At the LDA level, Ca4 Mg1 Sr1 in P4/mmm shows a mean density of states in a window of roughly ±0.2 eV centred on EF of 1.185 states/eV per atom.

According to PET-MAD-S 1.6 (machine-learned potential), F6 Nb1 Sr1 in Fm-3m has a lowest ω_opt(Γ) (< 0 if imaginary) of -43.40 1/cm.

At the MGGAC level, C3Cl3N3 in C2/c shows a computed band gap Eg of 4.34 eV.

According to HSE06, Pb3CdSnTe5 in R-3m (R3m order with 14% unlike pairs) has a computed band gap Eg of 0.69 eV.

At the HSE06 level, MgPd2Ag in Fm-3m shows a computed band gap Eg of 0.00 eV.

At the HSE06 level, ordered In2.5Al0.5N2P in P3m1 (uniaxially strained by +2% along [11-20]) shows a computed band gap Eg of 0.00 eV.

At the HSE12s level, Au1 Cd2 In2 Rh1 in P4/mmm shows a mean density of states in a window of roughly ±0.4 eV centred on EF of 0.398 states/eV per atom.

At the PBEsol0 level, ordered Sr2Cu2Te0.5S0.5Se2 in P-1 shows a computed band gap Eg of 2.58 eV.

At the LDA level, Ir1 Se4 Sn1 in P2/m (same cell size and shape as IrSnS4) shows a mean density of states in a window of roughly ±0.2 eV centred on EF of 0.330 states/eV per atom.

At the MACE-MPA-0 (machine-learned potential) level, ordered CoAsTe0.75Se0.25 in R3 shows a G_VRH of 71.37 GPa, a VRH-averaged elastic modulus E of 176.7 GPa, an elastic tensor component C11 of 201.0 GPa, an elastic tensor component C12 of 57.50 GPa, an elastic tensor component C13 of 73.80 GPa and an elastic tensor component C33 of 199.7 GPa.

According to WC, Pt1 Zn7 in Fm-3m (biaxial ε∥ = +0.5%, (110) plane) has a mean density of states in a window of roughly ±0.2 eV centred on EF of 0.216 states/eV per atom.

At the PET-MAD-S 1.6 (machine-learned potential) level, Cu1 Hf1 Ti1 in P4/nmm (biaxial ε∥ = +1.5%, (110) plane) shows a cell volume per atom of 17.0 Å³ per atom.

According to HSE06, Nb2MoAl in Fm-3m has a computed band gap Eg of 0.00 eV.

At the r²SCAN level, zinc-blende CdSe in F-43m shows a cell volume per atom of 28.9 Å³ per atom. Experiment gives CdSe (P63mc) a volume of 28.05 Å³/atom (diffraction).

According to PET-OMat-S (machine-learned potential), As1 Ba2 H1 in P4/nmm has a ΔEf of -0.84 eV atom⁻¹.

At the PBEsol+U level, Cu1 I4 Li3 in Amm2 shows a directional harmonic mean hole mass ⟨1/mh*⟩⁻¹ of 0.749 m0.

According to AM05, Sn3Ga in Pm-3m has a cell volume per atom of 24.5 Å³ per atom.

According to PET-OMat-S (machine-learned potential), Sc2IrNi2Pt in P-1 has an E − E(C2/m ordering) of -0.055 meV per atom.

At the PBEsol level, Ag1 Cu4 Nb1 in F-43m shows a lowest ω_opt(Γ) (< 0 if imaginary) of 102.7 1/cm.

According to LDA, ordered Ba0.5Sr0.5Co2P4 in P4/mmm (biaxial ε∥ = +1%, (001) plane) has a cell volume per atom of 16.5 Å³ per atom.

At the HSE06 level, B4 Lu2 Rh5 in Fmmm shows a mean density of states in a window of roughly ±0.4 eV centred on EF of 0.231 states/eV per atom.

According to PBEsol, ZnGe3C2 in P3m1 has a cell volume per atom of 15.2 Å³ per atom.

According to PBEsol, Ba2 Bi1 P1 Zn1 in Cmc2_1 has a cell volume per atom of 31.5 Å³ per atom.

According to SCAN+rVV10, Cs1 K2 O2 Rh1 in I4/mmm has a computed band gap Eg of 1.65 eV.

At the LDA level, NbAl3 in Pmm2 shows a reflectance (589 nm) of 56.91 %, a n(589 nm) of 4.844, an imaginary refractive index (589 nm) of 3.289, a n(193 nm) of 0.754 and an imaginary refractive index (193 nm) of 2.833.

At the r²SCAN+rVV10 level, C8H18N2Se4 in C2/m (remark: doubtful: it includes the strain energy of another functional's geometry) shows a ΔEf of -0.08 eV atom⁻¹.

According to vdW-DF2, oxygen in I4/mmm (at p = 4 GPa) has a mean density of states in a window of roughly ±0.2 eV centred on EF of 0.444 states/eV per atom and an average Fermi velocity of 4.953 10⁵ m/s.

According to HSE06, Fe1 Pd1 S2 in P-6m2 has a mean density of states in a window of roughly ±0.2 eV centred on EF of 0.284 states/eV per atom, a spin polarisation in the vicinity of the Fermi level of 52.37 % and a highest spin moment of any atom of 2.748 μ_B.

According to HSE12s, Bi1 Ta1 Ti2 Zr4 in Amm2 has a computed band gap Eg of 0.00 eV.

At the PBEsol level, Ba5 Hf4 S13 in I4/mmm shows a ΔEf of -1.92 eV atom⁻¹.

At the vdW-DF3-opt1 level, γ-gallium monoselenide (at p = 4.5 GPa) shows a computed Eg^dir of 0.784 eV. In the lab, GaSe (R3m) at ambient pressure shows a band gap of 2.1 eV (Photoluminescence).

According to PBEsol, IrIn6O12 in R-3 (+1% uniaxial strain along [0001]) has an E_strained − E_unstrained of 0.597 meV per atom and a uniaxial tensile stress (negative in compression) of 1.720 GPa.